First-principles data

cubic antiperovskite Ca$_3$SnO by optB88-vdW -> VRH shear modulus G 49.31 GPa, E$_{VRH}$ 115.6 GPa, elastic modulus C$_{11}$ 117.3 GPa, elastic modulus C$_{12}$ 29.50 GPa, elastic modulus C$_{44}$ 53.27 GPa, Voigt-Reuss-Hill Poisson ratio ν$_{VRH}$ 0.172
SrRhCl$_6$ (R$\bar{3}$m) by SevenNet-0 (machine-learned potential) -> elastic modulus C$_{44}$ 9.41 GPa, Voigt-Reuss-Hill Poisson ratio ν$_{VRH}$ 0.323, polycrystalline P-wave velocity 2.717 km/s, isotropic aggregate V$_S$ 1.388 km/s, elastic-constant Debye temperature T$_D$ 150.1 K
ordered Cu$_2$Zn$_{0.5}$Cd$_{0.5}$GeSSe$_3$ (Cm), at 4.5 GPa by HSE -> average volume per atom 20.6 A^3/atom
SiF$_4$ (C2/c) by DFT-LDA -> calculated energy gap 7.58 eV
B11 TiAg (P4/nmm) by EAM (force field) -> elastic modulus C$_{44}$ 47.67 GPa, Voigt-Reuss-Hill Poisson ratio ν$_{VRH}$ 0.358, polycrystalline P-wave velocity 4.277 km/s, isotropic aggregate V$_S$ 2.012 km/s, elastic-constant Debye temperature T$_D$ 258.7 K
InN (F-43m), at 10 GPa by B3LYP -> average volume per atom 15.0 A^3/atom [measured: InN (P63mc) at ambient pressure: volume = 15.39 Å³/atom (diffraction)]
Pd3Al (Pm-3m) by LAK -> average volume per atom 15.5 A^3/atom
InGa$_2$P$_2$Sb (Imm2), +1.5% biaxial strain in the (010) plane by r²SCAN -> calculated minimum direct band gap 0.340 eV
C$_{11}$H$_{17}$NO$_3$ (P1), +0.75% uniaxial strain along [001] by DFT-LDA -> calculated energy gap 4.12 eV
Ir$_3$GaC (Pm$\bar{3}$m) by r²SCAN+rVV10 -> average volume per atom 13.3 A^3/atom
Ti$_3$TaCd$_2$C$_2$ (P3m1) by PET-MAD-S 1.6 (machine-learned potential) -> VRH shear modulus G 75.46 GPa, E$_{VRH}$ 190.1 GPa, elastic modulus C$_{11}$ 246.4 GPa, elastic modulus C$_{12}$ 71.21 GPa, elastic modulus C$_{13}$ 75.87 GPa, elastic modulus C$_{33}$ 246.0 GPa
Na$_2$ScH$_5$ (P4/mmm) by AM05 -> CBM effective mass 0.94 m_0